We ran DFT (PBEsol) on Li4SnSiS6 (No. 1) (+3% axial strain in the [100] direction) and found that its volume is 20.7 Å^3/atom. We ran DFT (LDA) on CuAlF4 (P-43m) (at 4 GPa) and found that its volume is 12.2 Å^3/atom. Experiment gives Cu2HgGeS4 (I-42m) at ambient pressure a volume of 19.84 Å³/atom (diffraction). When wurtzite-stannite Cu2HgGeS4 (P = 12 GPa) is calculated with DFT (PBEsol), the volume is 17.4 Å^3/atom. When Mg3Hg3Se4Te2 (No. 156) (P = 1 GPa) is calculated with r2SCAN0, the volume is 28.9 Å^3/atom. We ran DFT (PBEsol) on MgZnMo2O8 (No. 3) and found that its volume is 10.8 Å^3/atom. When Rb2CdZnF6 (No. 225) is calculated with DFT (r2SCAN), the volume is 15.5 Å^3/atom. We ran PET-OMAD-S+D3(BJ) (machine-learned potential) on TiSOCl6 (P-1) (at 1 GPa) and found that its volume is 21.2 Å^3/atom. When LiCu2InTiSe4 (P-42m) is calculated with PET-OMat-S (machine-learned potential), the volume is 26.1 Å^3/atom.